r2SCAN with spin–orbit coupling gives Ru1 Sb1 (Pnma) (remark: not checked against measurements) a ballistic conductance per area (across the (111) plane) of 0.647 ×10¹⁵ S/m² and a ballistic conductance per area (mean over all planes) of 0.592 ×10¹⁵ S/m².
rev-vdW-DF2//r2SCAN+rVV10 gives a full inhibitor layer of 1-hexyne (bound by BuCCH → C6H9* + ½ H2) on clean (0001) surface of ruthenium (1.57 nm² cell, 6.3 molecules per nm²) (remark: r2SCAN+rVV10 missed its lab check on layers' densities and losses) a mean reaction energy per molecule of -2.35 eV and a reaction energy of putting back the most weakly held molecule of -1.75 eV.
dielectric-dependent range-separated hybrid r2SCAN gives freestanding 1T-SnS2 monolayer with one Sb adatom (remark: depends on the cell's size; such values missed their lab check) a transition level above valence band (+1/0) of 2.62 eV, a transition level below conduction band (+1/0) of 0.96 eV and a transition level relative to the vacuum level (+1/0) of -5.40 eV.
rev-vdW-DF2//r2SCAN+rVV10 predicts that the etch step (*O)3Si(CF3) + HF(g) + H2O(g) → (*O)2SiF(CF3) + *OH + H2O(g) (HF breaking the Si-O back bond, with H2O as the proton's relay) on low-cristobalite SiO2(101) carrying 4.9 single silanol (≡Si–OH) sites per nm² (1.63 nm² cell) (remark: r2SCAN+rVV10 missed its lab check on barriers; a lower path may exist; the product is barely a minimum; the saddle may be that of another motion) has a reverse barrier (from the adsorbed products) of 0.02 eV.
r2SCAN predicts that a Ga atom (bonded to 5 O; 3.73 Å from the defect) at an O vacancy (charge +2; the missing O was bonded to 3 In and 1 Zn; nearest metals In at 2.1 Å, Zn at 2.2 Å, In at 2.4 Å, In at 2.9 Å and Ga at 3.0 Å) in glassy InGaZnO4 (remark: such values missed their lab check; a learned potential made the glass; the sign means little, as η is near 1) has a quadrupole coupling C_Q of ⁷¹Ga of -22.1 MHz and a field-gradient asymmetry η of 1.
r2SCAN on r2SCAN+rVV10 geometries gives a T-phase (P42/nmc) HfO2 (110) film with 6 layers of metal ions and vacuum on both sides (indexed on a 3.6 × 3.6 × 5.2 Å cell, with 1 × (O replaced by 2 F) on each face per 26 Å² cell) (remark: not checked against measurements; it may have no barrier to the lower form; only metastable) a surface energy (mean of both faces, relative to the crystal and free HF and H2O at 0 K) of 0.3 J/m², an energy relative to the bulk monoclinic (P21/c) phase and free HF and H2O at 0 K of 234.9 meV per cation and a magnitude of the difference between its faces' vacuum levels of 0.13 eV.
r2SCAN with HSE06 band edges predicts that S on O's site in α-Al2O3 (R-3c) (remark: an unsure finite-size correction; the host's gap may be too narrow) has a transition level above valence band (+4/+2) of 1.17 eV and a transition level below conduction band (+4/+2) of 6.94 eV.
CCSD(T) with measured sublimation enthalpies predicts that the reaction RhCp(CO)2(g) + 19/4 H2O2(g) → Rh(s) + 3/4 CpH(g) + 13/4 CO2(g) + 5 H2O(g) has a reaction enthalpy at 298 K of -16.38 eV.
LDA predicts that monoclinic (P21/c) Hf0.5Zr0.5O2 (clamped to the polar phase's (101) plane at -3% biaxial strain, in its own lowest orientation, one quasi-random Hf16Zr16O64 cell) (remark: not checked against measurements; the monoclinic phase is strongly distorted) has a shortest edge of the pseudocubic cell of 4.847 Å, a middle edge of the pseudocubic cell of 5.173 Å and a longest edge of the pseudocubic cell of 5.413 Å.
HSE06-D3(BJ)//r2SCAN+rVV10 predicts that the reaction Zn* + 2 F* + PMe3(g) → Zn vacancy + ZnF2(PMe3)(g) at a top Zn atom (originally bonded to 5 F) on ZnF2(110) slab (1.65 nm² cell) (remark: not checked against measurements) has an overall reaction energy per atom removed of 2.52 eV.
ωB97X-D3(BJ) predicts that gaseous Ta(NEt)F3⁺ (doublet, cation of: (ethylimido)trifluorotantalum) has a Ta-N distance of 1.862 Å, a Ta-F distance (center to ligand) of 1.827 Å, a smallest F-Ta-F angle of 109 degrees, a largest F-Ta-F angle of 115 degrees, a smallest F-Ta-N angle of 107 degrees and a largest F-Ta-N angle of 108 degrees.
optB88-vdW//rev-vdW-DF2 gives an Ir(111) slab (Fm-3m) (remark: not checked against measurements) a work function of 5.7 eV. In experiments on Ir (fcc, Fm-3m), the work function is 5.76 eV ((111) face, listed as experimental).
ωB97M-V/SMD//B3LYP-D4 predicts that the first transition state in the aqueous cleavage of the Si-Si bond of SiH3-SiH3 (a cluster model of silicon) by water (3 further explicit waters, in pure water, direct path with no adduct; at this point: Si-O forms, Si-Si breaks and 2 H transfers) has a Si-Si Wiberg bond order (bond to the leaving group) of 0.41, an intrinsic atomic orbital charge on the central Si of 0.85 e, an intrinsic atomic orbital charge on the leaving Si of -0.13 e and a Si-O Wiberg bond order (forming bond) of 0.56.
rev-vdW-DF2 predicts that the reaction cyclo[C(CH2CH3)CH2CH2CH2CH2CH2]* → cyclo[C(CH2CH3)CH2CH2CH2CH2CH]* + H* on Mo(110) (remark: not checked against measurements) has a reaction energy (each species adsorbed separately) of -0.78 eV.
HSE06 predicts that NH on P's site in free-standing monolayer phosphorene (remark: such sites, shapes and spins missed their lab check) has a net spin moment (charge +1) of 0.0 μB, a net spin moment (charge 0) of 1 μB and a net spin moment (charge -1) of 0.0 μB.
optB88-vdW//rev-vdW-DF2 predicts that *CH2C(C)C → *CHC(C)C + *H over Ni(111) (remark: the same calculation in rev-vdW-DF2 missed its lab check) has an activation barrier from the adsorbed reactant of 1.09 eV.
r2SCAN predicts that a Zn atom (bonded to 4 O; 3.70 Å from the defect) at an O vacancy holding one H (charge +1; as H on metal; the missing O was bonded to 1 In, 1 Ga and 1 Zn; nearest metals Zn at 1.7 Å, Ga at 2.0 Å, In at 2.6 Å, Ga at 3.1 Å and Ga at 3.2 Å) in amorphous In-Ga-Zn-O (In:Ga:Zn = 1:3:2) (remark: such values missed their lab check; a learned potential made the glass) has a quadrupole coupling C_Q of ⁶⁷Zn of 17.9 MHz and a field-gradient asymmetry η of 0.60.
scalar-relativistic r2SCAN predicts that a pair of neutral Se and Ir atoms in vacuum (lowest electronic state found, positive if the Ir end is positive) has a dipole moment (1.4 Å apart) of -0.32 D, a dipole moment (1.5 Å apart) of -0.13 D, a dipole moment (1.6 Å apart) of 0.00 D, a dipole moment (1.8 Å apart) of 0.22 D and a dipole moment (2 Å apart) of 1.39 D.
ωB97M-V/SMD//B3LYP-D4 predicts that the splitting of the Sn–N bond of Sn(OH)3-NHSn(OH)3 (a molecular model of the oxidised surface of tin nitride) on reaction with HF in water (3 further explicit waters, etchant at 1 mol/L, a path on which the metal first binds the new group) (remark: this method missed its lab check; includes the metal's uptake of water; the metal may hold too few waters; forms with a further bridge, which can be much lower, were left out) has an electronic energy of the reactant complex relative to the separated reactants of -169.0 kJ/mol, an electronic energy of the first transition state relative to the separated reactants (Sn-F forms, Sn-O breaks and H transfer) of -161.2 kJ/mol, an electronic energy of the intermediate relative to the separated reactants (with the bond whole and a new group other than water on the metal) of -208.5 kJ/mol, an electronic energy of the second transition state relative to the separated reactants (Sn-N breaks) of -148.6 kJ/mol and an electronic energy of the product complex relative to the separated reactants of -201.5 kJ/mol.
rev-vdW-DF2 gives RhH(PF3)4_ads + H_ads → Rh(PF3)4_ads + H2_ads over MnP-type RhSi(011) with Si termination (cell axes b < a < c) (remark: this method missed its lab check) an activation barrier from the separately adsorbed reactants of 0.53 eV.
HSE06 (partly with r2SCAN force constants) + T-matrix and Boltzmann transport predicts that a vacancy on Al's site in zinc-blende AlP (F-43m) (charge -3, no free-carrier scattering, 1e20 defects/cm³) (remark: the same calculation in r2SCAN missed its lab check on dopants that give free carriers; the defect's scattering is probably a little low; the change in the bonds probably reaches beyond the atoms calculated; a lower structure may have been missed; this charge state may not be the stable one) has a reduction of the lattice thermal conductivity at 300 K of 59 % and an added thermal resistivity at 300 K of 14 m K/kW.
r2SCAN ΔSCF predicts that a monovacancy neighboring a F interstitial in Si (charge +1, atom: F with 1 Si at 1.66 Å, part of the defect) (remark: such values missed their lab check, which had only other elements; one k-point can split like atoms by about 0.3 eV) has a core-level F 1s binding-energy shift (relative to interstitial F at charge +1) of -2.19 eV, an initial-state part of the F 1s shift (relative to interstitial F at charge +1) of -2.01 eV and a final-state (screening) part of the F 1s shift (relative to interstitial F at charge +1) of -0.18 eV.
r2SCAN+rVV10 predicts that the reaction HF(g) → F(surface) + 1/2 H2(g) on originally adsorbate-free NiSi(010) (space group setting Pnma, shortest cell edge b) after an uptake of 7.1 F atoms/nm² (1.13 nm² cell) (remark: not checked against measurements; a rebuilt layer, which a real surface needn't reach; the starting surface has a lower form) has a mean reaction energy (from zero up to this coverage) of -1.69 eV.
rev-vdW-DF2//r2SCAN+rVV10 predicts that MoO2Cl2 adsorbed on a full inhibitor layer of (dimethylamino)trimethylsilane (bound by SiMe3(NMe2) → SiC5H14N* + ½ H2; 2.0 per nm²), less one molecule per cell, on clean (110) surface of tungsten (1.48 nm² cell) (remark: not checked against measurements; the adsorbed precursor has a lower state, perhaps behind a barrier) has a molecular adsorption energy (negative if bound) of -4.60 eV.